Calculated properties

TiNiCuAl [F4̄3m] was studied in hybrid DFT (HSE06), where its cell volume per atom equals 13.0 Å³/atom.
Within rev-vdW-DF2, Ba₂AgCuSb₂ [P6̄m2] is found to have a cell volume per atom of 31.2 Å³/atom.
Within MACE-MPA-0 (machine-learned potential), ordered Hf₀.₅Zr₀.₅Zn [Fm3̄m] is found to have a cell volume per atom of 18.3 Å³/atom.
Within r2SCAN+rVV10, CoNi₃F₄Br₄ [Cm] (remark: not the ground state) is found to have a cell volume per atom of 18.1 Å³/atom.
NiPd₃Si₈ [Pm3̄m] was studied in OFR2, where its cell volume per atom equals 15.2 Å³/atom.
Within DFT (r2SCAN), NaIn3P2Te2 [P-4m2] is found to have a cell volume per atom of 31.4 Å³/atom.
ZnInAl [P4/nmm] was studied in PET-OMAD-S (machine-learned potential), where its cell volume per atom equals 19.0 Å³/atom.
Within r2SCAN+rVV10, LiBaSrCuO4 [Pmmm] is found to have a cell volume per atom of 14.0 Å³/atom.
La4BiSbO4 [Cmmm] was studied in r2SCAN+D3(BJ), where its cell volume per atom equals 23.0 Å³/atom.
Within DFT-PBEsol, cesium chloride [P6₃/mmc] is found to have a cell volume per atom of 40.9 Å³/atom. Experiment gives CsCl (Pm-3m) a volume of 34.84 Å³/atom (diffraction).
Within DFT (r2SCAN), Ag₂ZnPbS₄ [I4̄] (-1% (001) biaxial strain) is found to have a cell volume per atom of 23.6 Å³/atom.
FeSi-type RuSi [P213] (+1% uniaxial strain along [110]) was studied in PET-MAD-S 1.6 (machine-learned potential), where its cell volume per atom equals 13.2 Å³/atom.
Sc2IrCu [Fm-3m] (+0.8% biaxial strain in the (110) plane) was studied in MACE-MPA-0 (machine-learned potential), where its cell volume per atom equals 17.2 Å³/atom.
Nb₆C₂ON₃ [Cm] (-2.4% (001) biaxial strain) was studied in hybrid DFT (HSE06), where its cell volume per atom equals 11.1 Å³/atom.
ScHfZnIn [P4mm] was studied in r2SCAN+rVV10, where its cell volume per atom equals 19.7 Å³/atom.
Within rev-vdW-DF2, SnHfSSe₃ [Cm] is found to have a cell volume per atom of 25.3 Å³/atom.
Within PET-OMAD-S (machine-learned potential), Cu2ZnPbSe4 [I-4] is found to have a cell volume per atom of 23.3 Å³/atom.
FeSi-type RuGe (uniaxially strained by -1% along [111]) was studied in DFT-PBEsol, where its cell volume per atom equals 14.0 Å³/atom.
Within DFT-PBEsol, wurtzite beryllium selenide is found to have a cell volume per atom of 16.9 Å³/atom.
Sc₄OSe₃ [Cmmm] was studied in DFT-PBEsol, where its cell volume per atom equals 17.5 Å³/atom.
Ag₂ZnGeTe₄ [I4̄] was studied in DFT (r2SCAN), where its cell volume per atom equals 30.5 Å³/atom.
Within r2SCAN+rVV10, WNi2 [Immm] (-1% biaxial strain in the (001) plane) is found to have a cell volume per atom of 11.9 Å³/atom.
Within optB88-vdW, CuSn2GaO4 [C2/m] (+3% uniaxial strain along [001]) is found to have a cell volume per atom of 15.3 Å³/atom.
Within r2SCAN+SOC, ordered Cd₀.₅Hg₀.₅Te [Pmn2₁] (at p = 1 GPa) is found to have a cell volume per atom of 34.4 Å³/atom.
Within DFT (LDA), Pd₂GaAl₂ [P3̄m1] is found to have a cell volume per atom of 15.5 Å³/atom.
Within optB86b-vdW, TiTa₃Nb₂N₆ [R32] is found to have a cell volume per atom of 10.4 Å³/atom.
ordered Rb₀.₅Li₀.₅Br [Immm] (at p = 4.5 GPa) was studied in DFT-PBEsol, where its cell volume per atom equals 25.6 Å³/atom. Experiment gives Rb0.5Li0.5Br (Cmcm) at ambient pressure a volume of 31.56 Å³/atom (diffraction).
Within DFT (r2SCAN), TaVB₄ [P6/mmm] is found to have a cell volume per atom of 8.5 Å³/atom.
Within DFT (LDA), ordered Sn₀.₅Ge₀.₅S₀.₇₅Se₀.₂₅ [Cm] (-2% (001) biaxial strain) is found to have a cell volume per atom of 21.3 Å³/atom.
Within DFT-PBEsol, rock-salt calcium telluride [Fm3̄m] (+3% (110) biaxial strain) is found to have a cell volume per atom of 32.4 Å³/atom. In experiments on unstrained CaTe (Fm-3m), the volume is 31.93 Å³/atom (diffraction).
Within DFT-PBEsol, WC-type vanadium nitride is found to have a cell volume per atom of 8.4 Å³/atom. Experiment gives VN (Fm-3m) a volume of 8.77 Å³/atom (diffraction).
Within PET-MAD-S 1.6+D3(BJ) (machine-learned potential), Hg₃SeTe₂ [I4̄m2] is found to have a cell volume per atom of 32.9 Å³/atom.